DFT results

tetragonal CSe2 (carbon diselenide) [P42/mnm], under an applied pressure of 1 GPa / SOGGA (remark: doubtful) / directionally averaged hole effective mass (harmonic mean): 0.757 m_0
C20H17ClN2O4 [P1], at 2 GPa / MGGAC (remark: doubtful) / directionally averaged hole effective mass (harmonic mean): 3.092 m_0
rhombohedral BaLa2PbO6 [R-3] / HSE06 / E_onset (α = 10 μm⁻¹): 4.592 eV / reflectance R at λ = 589 nm: 10.87 % / refractive index at a wavelength of 589 nm: 1.984 / optical extinction coefficient at a wavelength of 589 nm: 0.000 / refractive index at a wavelength of 193 nm: 2.469 / optical extinction coefficient at a wavelength of 193 nm: 0.338
orthorhombic Cu2TiSeTe2 [Cmc21] / r²SCAN / average volume per atom: 21.5 Å³ per atom
TiSOCl6 [P-1], -2% biaxial strain in the (001) plane / r²SCAN+D3(BJ) / me*: 2.91 m_0
tetragonal OsIn3 [P42/mnm] / rSCAN (remark: doubtful: it includes the strain energy of another functional's geometry) / heat of formation: -0.07 eV atom⁻¹
tetragonal Fe4CoNi3 [P4mm] / MEAM (force field) / Voigt–Reuss–Hill shear modulus: 58.99 GPa / E_Hill: 159.7 GPa / C11: 318.2 GPa / C12: 84.26 GPa / C13: 146.1 GPa / C33: 244.2 GPa
tetragonal Fe5Si [P4/mmm] / r²SCAN / density of states within about 0.2 eV of the Fermi energy: 0.482 states/eV per atom / spin polarization around the Fermi energy: -28.99 % / Voigt–Reuss–Hill shear modulus: 74.92 GPa / E_Hill: 196.6 GPa / C11: 216.2 GPa / C12: 161.2 GPa
Ag2P2Se7 [C2/m] / r²SCAN / first-shell ⟨d⟩ at the Se site: 2.253 Å
monoclinic C22H14N2 [P21/c], under an applied pressure of 3 GPa / r²SCAN+D3(BJ) / unit-cell parameter a: 8.854 Å / lattice parameter b: 4.997 Å / c lattice constant: 14.56 Å / crystal density: 1.678 g/cc / mean nearest-neighbour distance: 1.154 Å / shortest N nearest-neighbour distance: 1.010 Å
hexagonal Sc3RuGa3Ge2 [P-62m] / MACE-MPA-0 (machine-learned potential) / heat of formation: -0.70 eV atom⁻¹
orthorhombic YSc3Sb3Te [Amm2] / r²SCAN / calculated band-gap energy: 0.00 eV
tetragonal Fe3Ni4Si [I4/mmm] / PBEsol / heat of formation: -0.21 eV atom⁻¹
monoclinic Ti4Mo3 [Cm], +2% equibiaxial strain in (010), other strain components zero / EAM (force field) / strain energy per atom: 12.89 meV atom⁻¹ / mean in-plane normal stress in the tension-positive convention: 5.868 GPa
orthorhombic MnCoBi3 [Cmmm] / MACE-MPA-0 (machine-learned potential) / lowest zone-center optical phonon frequency (negative if imaginary): 34.03 cm⁻¹
cubic Ba2MnTaO6 [Fm-3m], keeping the Ba2YbTaO6 lattice / PBEsol / density of states within about 0.2 eV of the Fermi energy: 0.184 states/eV per atom / spin polarization around the Fermi energy: 100 % / largest atomic spin magnetic moment: 3.721 μ_B
laitakarite (Bi4Se3) [R-3m], -2% equibiaxial strain in (10-10) / PBEsol+D3 / calculated band-gap energy: 0.00 eV
tetragonal Cr2TeO6 [P42/mnm], moments aligned ferromagnetically / r²SCAN / magnetic moment per atom: 0.67 μB/atom
hexagonal CrPt3 [P63/mmc], magnetic moments in a 90° spiral / AM05 / largest atomic spin magnetic moment: 2.411 μ_B; vs experiment: CrPt3 (Pm-3m): ordered moment 2.22 μB (for Cr, 300 K, ordered alloy)
cubic Sb2Ir2O7 [Fd-3m] / PBEsol / average volume per atom: 11.9 Å³ per atom
trigonal AuMgBi [P3m1] / PBEsol / average volume per atom: 23.2 Å³ per atom
tetragonal Hf3ZrO8 [P-4m2] / MACE-MPA-0 (machine-learned potential) / average volume per atom: 11.4 Å³ per atom
monoclinic Ag2CdSnTeS2Se [Cm], under uniaxial strain of -1.2% in the [010] direction / r²SCAN / strain energy per atom: 0.586 meV atom⁻¹ / uniaxial stress σ (positive in tension): -0.531 GPa
tetragonal Bi2O2Se (bismuth oxyselenide) [I4/mmm], under uniaxial strain of -1.6% in the [100] direction / HSE06 / average volume per atom: 18.3 Å³ per atom; vs experiment: unstrained Bi2O2Se (I4/mmm): volume 18.49 Å³/atom (diffraction)